Formula & Symmetry & System & Method & Atomic volume [A^3/atom] & measured \\
\hline
WNbSbP & Imm2, No. 44 & - & r²SCAN & 17.9 & - \\
CdO & I4/m, No. 87 & - & PET-OMAD-S (machine-learned potential) & 19.2 & CdO (Fm-3m): volume = 12.94 Å³/atom (diffraction) \\
MnTe & I-4m2, No. 119 & - & r²SCAN & 31.4 & MnTe (P63/mmc): volume = 25.20 Å³/atom (diffraction) \\
Nb3ZrC3 & R3m, No. 160 & - & PBEsol & 12.7 & - \\
Hg4Se3Te & R3m, No. 160 & - & BEEF-vdW & 33.5 & - \\
HgZnCo2Pt8 & I4/mmm, No. 139 & - & HSE06 & 15.0 & - \\
AlScBa2O5 & Imma, No. 74 & - & PBEsol & 14.6 & - \\
Zn2Cd4Se5Te & P3m1, No. 156 & at 2 GPa & PET-OMat-S (machine-learned potential) & 27.7 & - \\
ScAcTeO6 & P312, No. 149 & -1% uniaxial strain along [0001] & MACE-MPA-0+D3(BJ) (machine-learned potential) & 14.6 & - \\
eta-AuSn4 & Ccce & - & r²SCAN & 25.5 & AuSn4 (Aea2): volume = 24.84 Å³/atom (diffraction) \\
Ca6AlPbO2 & Fm-3m & - & HSE06 & 22.7 & - \\
AuAg3La2Si4 & C222, No. 21 & at 3 GPa & HSE12 & 19.1 & - \\
Y2CuZnAs2O2 & P-4m2 & +1.6% biaxial strain in the (110) plane & HSE06 & 17.3 & - \\
Ga2Co3Ge & Cmmm, No. 65 & - & r²SCAN & 11.7 & - \\
CsClF6 & R-3 & -0.8% biaxial strain in the (0001) plane & SevenNet-l3i5 (machine-learned potential) & 18.5 & - \\
K2TeO4 & I4/mmm, No. 139 & - & HSE06 & 14.9 & K2TeO4 (Pnma): volume = 18.52 Å³/atom (diffraction) \\